At the PBE level, Sc3Ti3Al2Ge2 (space group P21/m) shows a mean atomic volume of 18.4 Å³/atom.
According to r2SCAN+rVV10, cesium tetraiodogallate (space group I-4) has a total magnetic moment per atom of 0.00 μB/atom.
At the r2SCAN level, Sr2BeCrN4 (space group I-4) shows a computed energy gap of 1.55 eV.
According to r2SCAN, LiCo(CO3)2 (space group P-31c) (no spin) has a modulus of rigidity of 54 GPa and a Young's modulus E of 135 GPa.
At the r2SCAN level, bromine trifluoride (space group Cmc2_1) shows a computed energy gap of 2.82 eV.
At the r2SCAN+rVV10 with independent particles and HSE06's gap, where absorption reaches 1 per μm level, aluminum telluride (space group Cc) (gap: HSE06, wavelength: 589, thickness: 500) (remark: by direct transitions alone, 0.25 eV above the indirect gap) shows a threshold energy hν for an absorption coefficient of 1 per micron of 2.33 eV.
According to r2SCAN+rVV10, Cs2GeI4Br2 (space group Imm2) has a total magnetic moment per atom of 0.00 μB/atom.
According to r2SCAN, PbZr2O6 (space group P21/c) has a total magnetic moment per atom of 0.00 μB/atom.
At the HSE06 level, Ba3Tc2O7 (space group I4/mmm) shows a total magnetic moment per atom of 0.00 μB/atom.
At the r2SCAN level, Ca2Mn3O8 (space group C2/m) shows a mean atomic volume of 11.4 Å³/atom. As measured, it has a volume of 11.53 Å³/atom (diffraction).
According to r2SCAN, AuIn (space group Cmcm) has a modulus of rigidity of 18 GPa and a Young's modulus E of 50 GPa.
According to r2SCAN+rVV10, RbFe2Te3 (space group Cmcm) has a mean atomic volume of 31.4 Å³/atom.
According to r2SCAN, KNiVSe3 (space group Cmcm) has a mean atomic volume of 22.3 Å³/atom.
According to PBE, L21 Cu2TiAl has a mean atomic volume of 13.7 Å³/atom. Experiment gives Cu2TiAl (Fm-3m) a volume of 13.66 Å³/atom (diffraction).
At the r2SCAN level, SrCaF4 (space group R-3m) shows a mean atomic volume of 14.8 Å³/atom.
At the diffusion Monte Carlo on cohesion (with LDA's fixed nodes) level, cubic cesium potassium antimonide shows a DMC cohesive energy of 1.84 eV/atom.
At the r2SCAN level, ReSiB (space group I4mm) shows a ΔHf of -0.12 eV/atom.
At the PBE level, HfTaOs2 (space group Fm-3m) shows a mean atomic volume of 16.7 Å³/atom.
According to r2SCAN, Sr2Ir2Sn (space group C2/c) has a mean atomic volume of 24.8 Å³/atom.
According to HSE06, Al3B2P5O20 (space group P1) has a computed energy gap of 8.18 eV.
At the r2SCAN0 level, beta-NaCaAlF6 shows a computed energy gap of 10.92 eV.
According to HSE06, α-PbSnF4 (space group P4/nmm) has a computed energy gap of 4.32 eV. Experimentally, PbSnF4 (fluorite, Fm-3m) has a band gap of 3.5 eV (quenched to room temperature).
According to r2SCAN, YPtAl2 (space group Cmcm) has a mean atomic volume of 19.0 Å³/atom.
At the r2SCAN level, EuAu2Ga2 (space group I4/mmm) shows a mean atomic volume of 20.8 Å³/atom.
According to r2SCAN+U, Sr2CoCrO5 (space group Ima2) has a ΔHf of -2.38 eV/atom.
At the r2SCAN level, Sc4RhCd (space group F-43m) (remark: the magnetic order is undecided) shows a maximum local magnetic moment of 0.08 Bohr magnetons, a volume magnetization μ0M of 0.05 T and an absolute spin polarisation at the Fermi level of 28 %.
According to PBEsol+U+V (U and V by linear response), Fe4O5 (space group Cmcm) (element: Fe) has a maximum local magnetic moment (PBEsol+U+V) of 3.86 Bohr magnetons.
At the r2SCAN level, CsCuSe4 (space group P2_1) shows a crystal density of 3.79 g/cc and a crystal binding energy relative to isolated atoms of 2.90 eV/atom.
According to PBE, Ho3W2B10 (space group C2/m) has a modulus of rigidity of 195 GPa and a Young's modulus E of 455 GPa.
At the r2SCAN level, CuCrO(AsO4) (space group C2/c) shows a mean atomic volume of 11.2 Å³/atom.
At the r2SCAN level, ScBeSi (space group P6_3/mmc) shows a formation energy with respect to competing phases of -32 meV per atom.
At the PBE level, calcite-type FeBO3 (space group R-3c) shows a computed Eg^dir of 0.82 eV.